Simulation summary

r2SCAN meta-GGA run on Ta4ZnC2P (space group P-6m2) finished: cell volume per atom = 13.9 Å³/atom
r2SCAN meta-GGA run on CaMg₂Ag₃ (space group #123) finished: cell volume per atom = 20.3 Å³/atom
r2SCAN+rVV10 run on K₃NdTb₂Te₆ (space group #12) finished: cell volume per atom = 35.6 Å³/atom
r2SCAN+rVV10 run on C₂₀H₁₄ClNO₄ (space group #2) finished: cell volume per atom = 9.9 Å³/atom
r2SCAN meta-GGA run on La₂ZnAs₄ (space group #119) finished: cell volume per atom = 23.9 Å³/atom
r2SCAN meta-GGA run on Mg₃In₂Sn (space group #65) finished: cell volume per atom = 23.3 Å³/atom
r2SCAN meta-GGA run on LaTaRu (space group #129) finished: cell volume per atom = 23.1 Å³/atom
r2SCAN meta-GGA run on La₂TiRh₄Ge₃ (space group #115) finished: cell volume per atom = 18.7 Å³/atom
r2SCAN+rVV10 run on Na₆I₅Br (space group #12) finished: cell volume per atom = 31.5 Å³/atom
r2SCAN meta-GGA run on KPtF6 (space group R-3) finished: cell volume per atom = 14.4 Å³/atom
r2SCAN+U run on Li₃Ni₃IO₈ (space group #166) finished: cell volume per atom = 10.1 Å³/atom
r2SCAN meta-GGA run on Zr₂Al (space group #63) finished: cell volume per atom = 20.7 Å³/atom
r2SCAN+rVV10 run on Cs₂Tl₂TeSe₂ (space group #12) finished: cell volume per atom = 41.1 Å³/atom
r2SCAN meta-GGA run on NaLi₅F₆ (space group #12) finished: cell volume per atom = 8.7 Å³/atom
r2SCAN meta-GGA run on Hf4Se5S (space group C2/m) finished: cell volume per atom = 22.2 Å³/atom
r2SCAN+rVV10 run on C₁₂H₂₃NO₄ (space group #9) finished: cell volume per atom = 7.9 Å³/atom
r2SCAN meta-GGA run on Mn₂PdAu (space group #47) finished: cell volume per atom = 15.7 Å³/atom
r2SCAN meta-GGA run on MnFe₁₅ (space group #221) finished: cell volume per atom = 11.8 Å³/atom
r2SCAN meta-GGA run on CrB-type ZrNi finished: cell volume per atom = 16.5 Å³/atom; vs experimental value: volume 16.65 Å³/atom (diffraction)
r2SCAN meta-GGA run on Ba₂BiO₄ (space group #5) finished: cell volume per atom = 18.5 Å³/atom
r2SCAN meta-GGA run on Ca₂PtRuO₆ (space group #12) finished: cell volume per atom = 11.6 Å³/atom
r2SCAN+rVV10 run on KAu₂AsS₄ (space group #23) finished: cell volume per atom = 25.2 Å³/atom
r2SCAN meta-GGA run on ordered KLi₂Sb₀.₅As₀.₅ (space group #25) finished: cell volume per atom = 25.4 Å³/atom
r2SCAN meta-GGA run on CoPd₂Al₃ (space group #123) finished: cell volume per atom = 13.3 Å³/atom
r2SCAN meta-GGA run on PdCu₄Au₃ (space group #51) finished: cell volume per atom = 14.2 Å³/atom
r2SCAN meta-GGA run on Ti₆FeGa₂ (space group #189) finished: cell volume per atom = 15.8 Å³/atom
r2SCAN meta-GGA run on Mg₃Rh₂In₇ (space group #15) finished: cell volume per atom = 22.1 Å³/atom
r2SCAN meta-GGA run on Hf₃Mn₂Fe₇ (space group #166) finished: cell volume per atom = 14.2 Å³/atom
r2SCAN meta-GGA run on AcPaPt₂Ge₂ (space group #164) finished: cell volume per atom = 22.2 Å³/atom
r2SCAN meta-GGA run on NaPtVO5 (space group C2/c) finished: cell volume per atom = 12.3 Å³/atom
r2SCAN+rVV10 run on Ni₂AsSe₂ (space group #194) finished: cell volume per atom = 16.7 Å³/atom
r2SCAN meta-GGA run on Am2Pd3AuSi4 (space group P-4m2) finished: cell volume per atom = 17.8 Å³/atom